According to PBE+D3(BJ), AlB5P6 in #38 has a ΔEf of 0.16 eV/atom.
According to PW91, CuO4S in #31 has a near-Fermi-level density of states (DOS, window half-width ≈ 0.4 eV) of 0.367 states/eV per atom.
At the r2SCAN level, Cu5IrTi3W in #38 shows a ΔEf of -0.09 eV/atom.
According to PET-OMAD-S (machine-learned potential), ZrCd2 in I4/mmm (-3% biaxial strain in the (001) plane) (remark: without LO-TO splitting) has a highest phonon wavenumber at q = 0 (without LO–TO splitting) of 174 cm-1.
According to r2SCAN, HfN3Zr2 in #164 (uniaxial strain ε = +1.2% along [11-20]) has an average strain perpendicular to the loading direction of -0.331 %.
At the HSE06@PBE level, tetragonal BiIO ((001) in-plane biaxial strain of +0.8%) shows a calculated bandgap of 2.27 eV. Measurements on unstrained BiIO (P4/nmm) find a band gap of 1.86 eV.
At the mBJ level, tetragonal PbTiO3 in P4mm (+1.6% biaxial strain in the (110) plane, other dimensions held) shows a calculated bandgap of 2.33 eV.
At the HSE06@PBE level, AgI2Tl in #140 ((001) in-plane biaxial strain of +0.5%) shows a calculated direct band gap of 1.806 eV.
According to r2SCAN+D3(BJ), C2Nb3V in #156 has a ΔEf of -0.56 eV/atom.
At the LDA level, Ge2Ta in #62 shows a near-Fermi-level density of states (DOS, window half-width ≈ 0.4 eV) of 0.469 states/eV per atom.
At the PBEsol level, m-O2Zr ((001) in-plane biaxial strain of +2%) shows a distance from O to its farthest first-shell neighbor of 2.291 Å and an out-of-plane strain ε⊥ for the (001) orientation of -1.771 %.
According to LDA, a sheet of Br2Ti has a calculated bandgap of 0.25 eV.
According to r2SCAN, Al2O6SnSr in #123 has a ΔEf of -2.54 eV/atom.
According to PBEsol, MnNbSi in #189 ((0001) plane strained biaxially by +3%, remaining dimensions unchanged) has a net magnetization of 0.22 μB per atom.
According to PET-OMat-S (machine-learned potential), ordered Mg0.375Zn0.25Cd0.375Se in #6 has a ΔEf of -0.87 eV/atom.
At the rVV10 level, AlB3N4 in #160 (under an applied pressure of 1.5 GPa) shows an atomic volume of 9.5 A^3/atom.
At the PBEsol level, Pb7S4Se3 in #166 (uniaxial strain ε = -1% along [11-20]) shows an E(ε) − E(0) of 0.523 meV/atom and a uniaxial stress σ (positive in tension) of -0.608 GPa.
According to PBEsol, a sheet of SbScSeTe2 (biaxial strain ε∥ = -1.2%) has a ⟨dNN⟩ of 2.856 Å, a vertical distance between the top and bottom atoms of 6.910 Å, a d_min(Se–first shell) of 2.833 Å and a distance from Se to its farthest first-shell neighbor of 3.007 Å.
According to MACE-MPA-0 (machine-learned potential), HfNbO4 in #166 has a bulk modulus B of 273 GPa.
According to HSE06, 4H-SZn has a calculated bandgap of 3.42 eV. Experiment gives it a band gap of 3.85 eV (4H).
At the PET-OMat-S (machine-learned potential) level, antiperovskite BPbSc3 shows a bulk modulus B of 83 GPa.
At the MACE-MPA-0 (machine-learned potential) level, SnSiO4 in Cmmm (+2.4% biaxial strain in the (010) plane) shows an atomic volume of 10.7 A^3/atom.
According to Stillinger-Weber (force field), ordered Cd0.5Zn0.5Se in #156 ((0001) in-plane biaxial strain of +1%) (remark: without LO-TO splitting) has a highest phonon wavenumber at q = 0 (without LO–TO splitting) of 314 cm-1.
At the PBE level, wurtzite ZnO in P63mc (-2.4% biaxial strain in the (0001) plane) shows an atomic volume of 11.9 A^3/atom. As measured, unstrained ZnO (P63mc) has a volume of 11.90 Å³/atom (293 K, diffraction).
At the PBE level, Fe2PtNi in P2/m (+3% uniaxial strain along [010]) shows an atomic volume of 12.9 A^3/atom.
At the rigid-ion Morse (force field) level, ordered Sn0.75Ge0.25O2 in #3 (uniaxial strain ε = -1% along [010]) shows an atomic volume of 11.1 A^3/atom.
At the PBE level, ZrTa2TiSi4 in Pmm2 (+1.5% uniaxial strain along [010], other dimensions held) shows a ⟨dNN⟩ of 2.658 Å, a d_min(Zr–first shell) of 2.703 Å and a distance from Zr to its farthest first-shell neighbor of 3.137 Å.
According to SevenNet-0 (machine-learned potential), Sn in Fm-3m has a ΔE vs. the cubic diamond phase of 21.53 meV/atom.
According to GW (G0W0 from PBE), layered perovskite O4Sr2Ti has a calculated bandgap of 3.86 eV. Measurements on it find a band gap of 3.33 eV (Ruddlesden-Popper n=1 layered perovskite, tetragonal, powder, UV-Vis diffuse reflectance).
According to GW (G0W0 from PBE), zinc-blende CdS in #216 ((111) in-plane biaxial strain of +3%) has a calculated bandgap of 1.54 eV. In experiments on unstrained CdS (sphalerite, F-43m), the band gap is 2.42 eV (298 K).
According to PBEsol, Al3BSb4 in #215 (uniaxial strain ε = -3% along [001]) has a calculated bandgap of 0.00 eV.
According to PBE, ordered In0.5Ga0.5P in #31 ((001) in-plane biaxial strain of -1.5%) has a calculated direct band gap of 0.856 eV. When unstrained In0.5Ga0.5P (alloy, F-43m) is measured, the band gap is 1.9 eV (298 K, direct, random alloy (disordered Ga/In)).